Relaxed structures from a DFT study of vanadium (V, which isn't a vacancy) on Ta's site in Ta3N5 (Cmcm)

They can include metastable forms and reference structures, such as a clean host or a free molecule. Learned potentials proposed many of the starting structures, and made any amorphous part.

A periodic cell (N50Ta29V, charge +2), relaxed in DD-RSH-CAM with forces of up to 0.31 eV/Å left:
80
Lattice="0 -10.2616 0 0 0 10.2984 -9.6807 -5.1308 0" pbc="T T T"
Ta -7.738 -11.669 0.63
Ta -3.885 -11.646 0.632
Ta -5.789 -6.518 0.634
Ta -1.933 -6.538 0.63
Ta -9.675 -6.557 0.663
N -5.826 -12.27 0.769
N 0 -7.179 0.774
N -7.735 -7.135 0.762
N -3.853 -7.137 0.77
N -1.947 -2.005 0.765
N -7.709 -9.82 1.232
N -3.847 -9.801 1.229
N -0.002 -9.828 1.217
N -5.835 -4.671 1.229
N -1.976 -4.688 1.232
N 0.001 -2.493 2.515
N -7.768 -12.694 2.595
Ta -7.674 -8.306 2.555
Ta -3.857 -8.274 2.582
Ta -0.009 -8.276 2.576
N -5.782 -7.61 2.563
N -1.914 -7.56 2.595
Ta -2.025 -3.171 2.556
Ta -5.846 -3.147 2.586
N -3.904 -2.477 2.566
N -9.678 -15.027 3.944
N -3.857 -9.782 3.95
N -7.748 -9.777 3.959
N -5.827 -4.652 3.952
N -1.922 -4.645 3.956
N -7.715 -7.132 4.342
Ta -9.675 -6.712 4.331
N -1.964 -2.002 4.343
N -5.805 -12.233 4.383
N -0.003 -7.16 4.443
N -3.875 -7.104 4.38
Ta -3.87 -11.634 4.547
Ta -7.708 -11.628 4.572
Ta -5.803 -6.502 4.554
Ta -1.968 -6.492 4.564
N 0.001 -10.061 5.358
Ta -7.734 -8.857 5.78
Ta -3.856 -8.886 5.771
Ta -5.83 -3.753 5.779
Ta -1.95 -3.724 5.778
N -7.736 -13.336 5.929
V -0.008 -8.432 5.882
N -5.805 -8.282 5.926
N -1.939 -8.203 5.931
N -3.87 -3.154 5.926
N -9.677 -8.062 5.951
N -7.772 -10.695 6.393
N -3.842 -10.741 6.373
N -5.83 -5.61 6.375
N -1.916 -5.563 6.39
N -9.679 -12.956 7.678
N -5.798 -12.955 7.739
Ta -7.691 -12.26 7.722
Ta -3.864 -12.269 7.739
N -3.876 -7.824 7.742
Ta -5.794 -7.14 7.741
Ta -1.973 -7.125 7.721
N -7.722 -7.848 7.774
N -1.95 -2.705 7.768
Ta -9.673 -7.293 7.961
N -9.677 -5.647 9.008
N -7.707 -10.762 9.098
N -3.871 -10.761 9.098
N -5.805 -5.632 9.098
N -1.965 -5.629 9.098
N -7.763 -13.431 9.513
N -1.913 -8.297 9.514
N -3.899 -3.178 9.549
N -9.679 -8.365 9.564
N -5.776 -8.309 9.552
Ta -7.663 -8.933 9.697
Ta -3.85 -8.912 9.693
Ta -0.001 -8.902 9.688
Ta -5.831 -3.782 9.693
Ta -2.018 -3.801 9.705

A periodic cell (N50Ta29V, charge +2), relaxed in DD-RSH-CAM with forces of up to 0.60 eV/Å left:
80
Lattice="0 -10.2616 0 0 0 10.2984 -9.6807 -5.1308 0" pbc="T T T"
Ta -7.727 -11.667 0.624
Ta -3.879 -11.646 0.632
Ta -5.796 -6.517 0.634
Ta -1.945 -6.536 0.625
Ta -9.675 -6.534 0.672
N -5.821 -12.269 0.77
N 0 -7.169 0.771
N -7.741 -7.128 0.761
N -3.859 -7.135 0.77
N -1.942 -1.998 0.764
N -7.712 -9.822 1.232
N -3.852 -9.801 1.23
N -0.003 -9.805 1.221
N -5.832 -4.671 1.229
N -1.975 -4.69 1.232
Ta -0.011 -8.238 2.548
N 0 -2.494 2.503
N -7.763 -12.701 2.599
Ta -7.677 -8.31 2.553
Ta -3.867 -8.276 2.581
N -5.789 -7.612 2.558
N -1.923 -7.566 2.597
Ta -2.023 -3.175 2.553
Ta -5.839 -3.148 2.584
N -3.899 -2.48 2.562
N 0 -9.916 3.942
N -3.856 -9.786 3.949
N -7.737 -9.782 3.959
N -5.828 -4.655 3.951
N -1.931 -4.649 3.957
N -7.714 -7.146 4.341
Ta -9.678 -6.743 4.348
N -1.967 -2.013 4.343
N -5.8 -12.235 4.378
N -3.882 -7.106 4.374
N -0.003 -7.144 4.436
Ta -3.869 -11.637 4.55
Ta -7.7 -11.634 4.569
Ta -5.808 -6.505 4.556
Ta -1.976 -6.5 4.564
N 0 -10.096 5.3
Ta -7.729 -8.867 5.779
Ta -3.858 -8.893 5.77
Ta -5.823 -3.761 5.778
Ta -1.951 -3.734 5.776
N -7.711 -13.344 5.936
V -0.002 -8.358 5.907
N -5.809 -8.28 5.932
N -1.965 -8.211 5.939
N -3.865 -3.152 5.93
N -9.676 -8.087 5.96
N -7.76 -10.702 6.393
N -3.844 -10.745 6.375
N -5.828 -5.616 6.377
N -1.93 -5.569 6.391
N -5.787 -12.957 7.747
N -9.677 -12.917 7.699
Ta -7.674 -12.259 7.724
Ta -3.858 -12.269 7.74
Ta -5.798 -7.141 7.743
Ta -1.988 -7.126 7.721
N -7.725 -7.848 7.779
N -3.885 -7.824 7.753
N -1.946 -2.706 7.772
Ta -9.672 -7.293 7.96
N -9.677 -5.646 8.999
N -7.689 -10.758 9.101
N -3.868 -10.76 9.098
N -5.807 -5.631 9.098
N -1.98 -5.625 9.101
N -7.76 -13.43 9.513
N -1.913 -8.298 9.514
N -9.678 -8.356 9.57
N -5.777 -8.307 9.558
N -3.897 -3.176 9.554
Ta -7.66 -8.926 9.7
Ta -3.852 -8.911 9.693
Ta -0.001 -8.906 9.671
Ta -5.828 -3.782 9.692
Ta -2.02 -3.795 9.706
